| Formula | Symmetry | Case | experiment | Functional | Remark | Result |
|---|---|---|---|---|---|---|
| HfSi2C3 | P3m1 | on the lattice of GeSi2C3 | - | DFT-PBE | doubtful | N(E) within ~0.2 eV of EF 0.116 states/eV per atom |
| L12 Ni3Ti | Pm-3m | - | - | DFT-r2SCAN | - | N(E) within ~0.2 eV of EF 0.399 states/eV per atom; Fermi velocity averaged over the Fermi surface 2.132 10⁵ m/s; arithmetic mean of the Voigt and Reuss shear moduli 105.7 GPa; Young's modulus (Voigt–Reuss–Hill average) 271.7 GPa; elastic stiffness coefficient c11 314.8 GPa; elastic stiffness coefficient c12 158.9 GPa |
| ZnBaPF | P4/nmm | - | - | PET-MAD-S 1.6+D3(BJ) (machine-learned potential) | - | elastic stiffness coefficient c44 40.93 GPa; ν_VRH 0.252; polycrystalline longitudinal elastic wave velocity vl 4.497 km s⁻¹; polycrystalline shear wave velocity 2.589 km s⁻¹; Debye characteristic temperature from elastic data 315.6 K |
| Ti2Zr3Pb5O15 | Cm | [100] axis strained uniaxially by +1% | - | DFT-PBEsol | - | calculated E_gap 2.6 eV |
| CdGeN2 | R3m | external pressure of 12 GPa | - | DFT-PBEsol | doubtful | N(E) within ~0.2 eV of EF 0.084 states/eV per atom |
| ScNbO4 | P-4m2 | - | - | DFT-PBE | doubtful | average electron effective mass 0.63 m0 |
| NbTaLi2O6 | C2 | - | - | DFT-PBEsol | - | density 5.351 g cm⁻³; average nearest-neighbor distance ⟨dNN⟩ 1.979 Å |
| rock-salt AgCl | Fm-3m | initially in the B1 phase | volume = 21.33 Å³/atom (diffraction) | DFT-PBEsol | - | volume per atom 20 Å³/atom |
| PbGe3Se4 | Cm | - | - | DFT-PBE | doubtful: it includes the strain energy of another functional's geometry | E_f -0.3 eV atom⁻¹ |
| alpha-Ti | P63/mmc | - | - | PET-MAD-S 1.6 (machine-learned potential) | without LO-TO splitting | highest phonon wavenumber at q = 0 (without LO–TO splitting) 191 1/cm |
| SiGe | Imm2 | +1% biaxial strain in the (001) plane | Si0.5Ge0.5 (alloy, amorphous): optical gap = 1.45 eV (film, hydrogenated a-Si,Ge:H, about 50 at.% Ge, glow discharge, Tauc plot) | DFT-PBE | doubtful: the gap is so narrow that the bands may be crossed or inverted | calculated E_gap 0.1 eV |
| PbHgMn4 | P-6m2 | - | - | DFT (LDA) | not the ground state | N(E) within ~0.2 eV of EF 0.953 states/eV per atom; degree of spin polarisation around EF -42.17 %; maximum site-projected spin moment 3.369 μ_B |
| Ge2BiSbSe5 | Cm | - | - | HSE03 | - | calculated Eg^dir 0.272 eV |
| HgBa | Pm-3m | under biaxial strain of +1% in the (001) plane | - | PET-OMat-S (machine-learned potential) | - | elastic strain energy 1.072 meV/atom; ⟨σ∥⟩ (tension positive) 0.450 GPa |
| Sn4PbSe5 | I4/mmm | [100] axis strained uniaxially by -2.4% | - | DFT-PBE | - | lattice constant c 30.48 Å; density 6.385 g cm⁻³; average nearest-neighbor distance ⟨dNN⟩ 3.006 Å; minimum distance from Se to its nearest neighbors 2.991 Å; longest Se bond length in the first coordination shell 3.112 Å; average lateral strain 0.806 % |
| B1 RbBr | - | - | - | PBE+D3(BJ)+SOC | - | average electron effective mass 0.39 m0 |
| HfZrGe2O8 | I-4 | +1% biaxial strain in the (100) plane | - | DFT-PBE | - | volume per atom 11 Å³/atom |
| RuNbBa2O6 | Fm-3m | - | - | DFT-PBEsol | - | N(E) within ~0.2 eV of EF 0.396 states/eV per atom; degree of spin polarisation around EF -56.16 %; maximum site-projected spin moment 0.599 μ_B |
| TaSnS4 | P-6m2 | - | - | PBE+D3(BJ) | - | E_f -0.7 eV atom⁻¹ |
| BiTaSc2O8 | I-4 | - | - | DFT-r2SCAN | - | E_f -2.8 eV atom⁻¹ |
| Ga2TeSe | P-6m2 | external pressure of 2 GPa | - | DFT (LDA) | - | volume per atom 25 Å³/atom |
| Cd3Pd3Sb2 | Pm | - | - | PET-OMat-S (machine-learned potential) | without LO-TO splitting | highest phonon wavenumber at q = 0 (without LO–TO splitting) 173 1/cm |
| AlScO3 | - | sheet | - | DFT-PBEsol | doubtful | conduction band minimum below the vacuum level 5.7 eV |
| VTi2TaSi4 | Pmm2 | external pressure of 16 GPa | - | LAK | - | N(E) within ~0.2 eV of EF 0.469 states/eV per atom |